Task: estimate the DFT-LDA result for Hf3Rh [Cmcm, #63].
Answer: density of states within about 0.2 eV of the Fermi level 0.881 states/eV per atom

Task: estimate the PET-OMat-S (machine-learned potential) result for SnCd3Se4 [P2/c, #13].
Answer: transverse speed of sound in a polycrystal 1.949 km/s and elastic Debye temperature 222.5 K

Q: What does BLYP give for LaYO2Te [I4mm] (-0.8% biaxial strain in the (001) plane)?
A: The calculated band gap is 1.8 eV.

Q: What does r2SCAN meta-GGA give for FeO (iron monoxide) [P6_3/mmc, #194] (collinear up-up-down state)?
A: The density of states within about 0.4 eV of the Fermi level is 0.839 states/eV per atom, the spin polarisation near the Fermi level is -24.44 %, the largest spin moment on one atom is 3.379 μB and the energy relative to the parallel start is 179.9 meV per Fe atom.
Measurements on FeO (Fm-3m) find an ordered moment of 4.03 μB (for Fe, for the composition Fe₀.₉₉O, at 8 K, by neutron diffraction, on a powder).

Q: What does r2SCAN meta-GGA give for Rb4ZnCdGeSn [Cm] (Cm order with 50% unlike pairs)?
A: The energy relative to the Cm order with 100% unlike pairs is 3.572 meV/atom.

Task: estimate the DFT (PBEsol) result for Si3Ru2C2N3 [R3m, #160] (at 16 GPa).
Answer: lattice constant a 2.752 Å, lattice constant c 38.39 Å, density 6.974 g/cm³, mean distance to the nearest neighbour 1.934 Å and mean distance from the Ru site to its 6 nearest neighbours 2.227 Å

Task: estimate the HSE06 hybrid DFT result for Zr4C2PSe [P-6m2] (on the lattice of Ti4C2PSe).
Answer: density of states within about 0.2 eV of the Fermi level 0.277 states/eV per atom, shear modulus (Hill average) 191.9 GPa, Young's modulus (Hill average) 496.9 GPa, elastic constant C11 557.5 GPa, elastic constant C12 279.7 GPa and elastic constant C13 332.4 GPa

Task: estimate the DFT (PBEsol) result for CsCl-type BaO [Pm-3m].
Answer: volume 18 Å³/atom

Task: estimate the HSE06 hybrid DFT result for RbLiMoO4 (lithium rubidium molybdate) [P31c, #159] ((0001) in-plane biaxial strain of -0.5%).
Answer: calculated smallest direct gap 6.280 eV, energy relative to the unstrained cell 0.262 meV/atom and mean in-plane stress, positive in tension -0.233 GPa

Task: estimate the PET-OMat-S+D3(BJ) (machine-learned potential) result for In2AlPAs2 [P3m1, #156] (at 3 GPa).
Answer: volume 24 Å³/atom

Task: estimate the DFT (PBEsol) result for Li3BiO4 [I-42m, #121] (remark: without LO-TO splitting).
Answer: highest zone-center phonon frequency 599 cm-1

Q: What does MACE-MPA-0 (machine-learned potential) give for CoPt3GeSi3 [Pm] (-0.8% biaxial strain in the (010) plane)?
A: The volume is 15 Å³/atom.

Task: estimate the MACE-MPA-0 (machine-learned potential) result for MoPt4 [R-3m].
Answer: bulk modulus 252 GPa

Q: What does DFT (PBEsol) give for Sr3SnS [Pm-3m]?
A: The formation energy is -1.1 eV/atom.

Task: estimate the MACE-MPA-0 (machine-learned potential) result for Al2RuCu2 [I4/mmm, #139].
Answer: shear modulus (Hill average) 86.41 GPa, Young's modulus (Hill average) 218.6 GPa, elastic constant C11 259.3 GPa, elastic constant C12 114.8 GPa, elastic constant C13 106.7 GPa and elastic constant C33 223.0 GPa

Task: estimate the PET-OMAD-S (machine-learned potential) result for TaW3 [Immm, #71] (remark: without LO-TO splitting).
Answer: highest zone-center phonon frequency 210 cm-1

Task: estimate the MACE-MPA-0 (machine-learned potential) result for La2NiCuGe2 [P-6m2, #187] ((0001) in-plane biaxial strain of +2%).
Answer: energy relative to the unstrained cell 5.987 meV/atom and mean in-plane stress, positive in tension 2.104 GPa

Task: estimate the DFT (PBEsol) result for BaCaCuZn4Ge3 [P-4m2] (-1.5% biaxial strain in the (001) plane).
Answer: density of states within about 0.4 eV of the Fermi level 0.309 states/eV per atom, energy relative to the unstrained cell 2.179 meV/atom and mean in-plane stress, positive in tension -1.406 GPa

Q: What does MACE-MPA-0 (machine-learned potential) give for Ag3POTe3 [Cm, #8]?
A: The lowest optical phonon at the zone centre (negative if imaginary) is 20.46 cm⁻¹.

Task: estimate the MACE-MPA-0 (machine-learned potential) result for Mn6Zn7 [R-3m, #166] (remark: not the ground state).
Answer: lowest optical phonon at the zone centre (negative if imaginary) 49.93 cm⁻¹

Task: estimate the DFT (PBEsol) result for Sc2CrAg [P4/mmm, #123].
Answer: volume 18 Å³/atom

Q: What does DFT (PBEsol) give for Zr2PtPd3Si4 [P-4m2]?
A: The volume is 16 Å³/atom.

Q: What does HSE12s give for Li4Au3Sb [I4/mmm, #139]?
A: The calculated band gap is 0.0 eV.

Task: estimate the DFT (PBEsol) result for Zn6NPBi2 [Fm-3m, #225].
Answer: calculated band gap 0.0 eV